Q: What does HSE06@PBE give for KYS2 (#166) (-3% isotropic strain within the (0001) plane)?
A: The calculated smallest direct gap is 3.950 eV.

Task: estimate the PBEsol result for B2 MgAg.
Answer: volume 17.7 Å³/atom
In the lab, it shows a volume of 18.00 Å³/atom (diffraction).

Task: estimate the MACE-MPA-0 (machine-learned potential) result for a nanosheet of thallium(I) iodide (TlI) (under an in-plane biaxial strain of +3%).
Answer: energy relative to the unstrained cell 8.307 meV/atom and mean in-plane stress, positive in tension 0.644 N/m

Task: estimate the PET-OMat-S (machine-learned potential) result for YScInN3 (#8) (remark: without LO-TO splitting).
Answer: top optical phonon 585 cm-1

Task: estimate the PET-MAD-S 1.6 (machine-learned potential) result for Ca2AsH (#187) (external pressure of 6 GPa).
Answer: volume 25.0 Å³/atom

Q: What does r2SCAN give for Pt3HgO6 (Cmmm)?
A: The mean electron mass is 5.69 m_e.

Q: What does MEAM (force field) give for MnCoNi2 (#47)?
A: The bulk modulus is 182 GPa.

Q: What does PBE give for scandium aluminate (ScAlO3) (#160)?
A: The mean electron mass is 1.59 m_e.

Task: estimate the r2SCAN result for Sb2Co2Al2O9 (Pbam).
Answer: largest spin moment on one atom 0.000 μB

Q: What does PBE give for V3Sn (#194) (at the lattice parameters of Mn3Sn)?
A: The density of states within about 0.2 eV of the Fermi level is 1.273 states/eV per atom.

Q: What does PBE give for CrTiZrN3 (#44) (+0.5% isotropic strain within the (001) plane)?
A: The net moment is 0.36 μB/atom.

Q: What does MACE-MPA-0 (machine-learned potential) give for Fe3Ni3O8 (#44) ([001] axis strained by +1.6%, remaining dimensions unchanged)?
A: The energy relative to the unstrained cell is 1.962 meV/atom and the uniaxial stress, positive in tension is 3.594 GPa.

Task: estimate the PBEsol result for MoCrC2 (#194).
Answer: volume 9.2 Å³/atom

Task: estimate the GW (G0W0 from PBE) result for MoSSe (#187) (external pressure of 1 GPa).
Answer: calculated band gap 0.98 eV
In experiments on MoSSe (Janus 1H monolayer, P3m1), the optical gap is 1.75 eV (monolayer, 77 K, photoluminescence).

Task: estimate the PBEsol result for ordered Cd0.5Zn0.5SnO3 (#146) (remark: without LO-TO splitting).
Answer: top optical phonon 601 cm-1

Q: What does PBEsol give for Au2MgSiS4 (#121) (external pressure of 4 GPa)?
A: The mean electron mass is 0.14 m_e.

Q: What does LAK give for ScNbO4 (Cmmm) (remark: doubtful: it includes the strain energy of another functional's geometry)?
A: The energy of formation is -3.30 eV/atom.

Q: What does LDA give for Zn4ReGa (#216)?
A: The density of states within about 0.2 eV of the Fermi level is 0.632 states/eV per atom.

Task: estimate the PBE result for BiSmCuO4 (#107) (uniaxial [100] strain of +2.4%).
Answer: lattice constant c 12.60 Å, density 8.203 g/cm³, mean distance to the nearest neighbour 2.165 Å, shortest distance from Cu to its first shell of neighbours 1.946 Å, longest distance from Cu to its first shell of neighbours 2.018 Å and mean transverse strain -0.857 %

Q: What does HSE06@PBE give for PbAl2HfO6 (P4/mmm)?
A: The calculated smallest direct gap is 4.109 eV.

Task: estimate the PET-OMAD-S (machine-learned potential) result for HfTa2Nb2C5 (P-1) (P-1 order).
Answer: shear modulus (Hill average) 154.4 GPa, Young's modulus (Hill average) 390.8 GPa, highest zone-centre vibration of the computed cell 693.3 cm⁻¹ and energy relative to the Cm order -1.212 meV/atom

Task: estimate the LAK result for hafnium germanate (HfGeO4) (#88) (external pressure of 10 GPa).
Answer: mean electron mass 0.81 m_e

Task: estimate the r²SCAN+SOC result for Th3Pb2 (#127).
Answer: volume 31.6 Å³/atom

Task: estimate the PET-MAD-S 1.6 (machine-learned potential) result for NbCu2 (P6422).
Answer: lowest optical phonon at the zone centre (negative if imaginary) -81.38 cm⁻¹